- Mn4PdCo3 (Im-3m): r2SCAN+rVV10 volume 12.3 Å³ per atom
- BeNaAs (P6_3/mmc): SCAN volume 18.7 Å³ per atom; vs lab value: volume 18.85 Å³/atom (diffraction)
- Al2Mo3Nb3 (R32): DFT-PBEsol volume 15.9 Å³ per atom
- MoSeTe (P-3m1): r2SCAN+rVV10 volume 23.1 Å³ per atom
- La2MgSr (Pmm2): DFT-HSE06 volume 38.1 Å³ per atom
- AlInSb2 (P-4m2): PET-OMAD-S (machine-learned potential) volume 31.7 Å³ per atom
- Zn2Zr7HfMg2 (I4mm): DFT-r2SCAN volume 21.8 Å³ per atom
- hcp Au: vdW-DF3-opt2 volume 17.5 Å³ per atom; vs lab value: volume 17.77 Å³/atom (diffraction)